Calculated properties

Calculations on Ba2Sr2GeTe2 (space group Fdd2) with r2SCAN+rVV10 yield a density of 5.04 g/cm³, an energy above competing phases of 57 meV/atom and a cohesive energy of 3.92 eV/atom.
With r²SCAN, we obtain for orthorhombic CdZnSeS (space group Pca21, No. 29) a magnetic moment of 0.00 μB/atom.
With HSE, we obtain for orthorhombic MgCd2O3 (space group Cmc21, No. 36) a calculated least direct gap of 2.28 eV and a calculated band gap with spin-orbit coupling of 2.27 eV.
Calculations on orthorhombic ordered Bi2Se1.5S1.5 (space group Pmc21, No. 26) with HSE yield a calculated least direct gap of 1.70 eV and a calculated band gap with spin-orbit coupling of 1.14 eV.
Calculations on monoclinic BaYAgSeS2 (space group P21/m, No. 11) with r²SCAN yield a magnetic moment of 0.00 μB/atom.
With r2SCAN+U, we obtain for O3-LiCrO2 a bulk modulus of 138 GPa. As measured, LiCrO2 (R-3m) has a bulk modulus of 161 GPa (powder, 300 K, synchrotron X-ray diffraction in a diamond anvil cell with neon).
Calculations on the (10-1) surface of GdCu2O4 (space group C2/c) with r²SCAN yield a surface energy of 1.60 J/m2.
With r2SCAN+rVV10, we obtain for the (100) tetragonal Lu2O(CO3)2 surface (space group P42/m, No. 84) a surface energy of 0.56 J/m2.
With r²SCAN, we obtain for orthorhombic BaSrGeO4 (space group P212121, No. 19) a magnetic moment of 0.00 μB/atom.
Calculations on Hf2Zr2WC5 (space group C2/m) with r²SCAN yield a volume of 12.1 Å³/atom.
Calculations on triclinic Ti2Sb3Se2S2 (space group P-1, No. 2) with r2SCAN+D4 yield a formation energy of -0.93 eV/atom.
With r²SCAN, we obtain for Si2O4Se (space group R-3m) a formation energy of -2.54 eV/atom.